DFT results

Q: What does DFT-PBEsol give for the (101) tetragonal Ni2Rh4Ti2B surface (I4/mmm) (t_film = 4.4 Å)?
A: The calculated energy band gap is 0.0 eV.

Q: What does DFT-HSE06 give for orthorhombic ordered Ta0.5Nb0.5Pt3 (Pmm2)?
A: The calculated energy band gap is 0.0 eV.

Q: What does rMS-RPBEl give for a (100) slab of Ru2ZrSi2 (film thickness ~8 Å, plane indexed on the ordered lattice)?
A: The calculated energy band gap is 0.0 eV.

Task: estimate the DFT-r2SCAN result for Cs2K2ZnBi2 (R-3m).
Answer: calculated energy band gap 0.9 eV

Task: estimate the DFT (LDA) result for the (10-10) surface of Pt3Cu2 (P-3m1) (7.0 Å film).
Answer: calculated energy band gap 0.0 eV

Q: What does r2SCAN+SOC give for the (110) tetragonal InZn2Mg3 surface (P4/mmm) (t_film = 4.6 Å)?
A: The calculated energy band gap is 0.0 eV.

Task: estimate the DFT-HSE06 result for the (100) surface of Nb2RhCo2 (P4/mbm) (10.1 Å film).
Answer: calculated energy band gap 0.0 eV

Q: What does HSE03 give for the (100) tetragonal Pt2MnTa surface (I4/mmm) (t_film = 7.7 Å)?
A: The calculated energy band gap is 0.0 eV.

Q: What does DFT-HSE06 give for a (110) slab of InCuAuY (thickness ~10 Å, Cd replacing the outermost Au atoms)?
A: The calculated energy band gap is 0.0 eV.

Q: What does DFT-HSE06 give for the (100) tetragonal ordered Mg0.4Cd0.6Te surface (I-4m2) (t_film = 6.9 Å)?
A: The calculated energy band gap is 2.5 eV.
In the lab, Mg0.4Cd0.6Te (alloy, F-43m) shows a band gap of 2.35 eV (film, 5 K).

Q: What does DFT-HSE06 give for the (11-20) trigonal ordered Ga0.5Al0.5As surface (P-3m1) (t_film = 11.2 Å)?
A: The calculated energy band gap is 0.0 eV.

Task: estimate the HSEsol result for tetragonal CoTi4Zr (P4/mmm).
Answer: calculated energy band gap 0.0 eV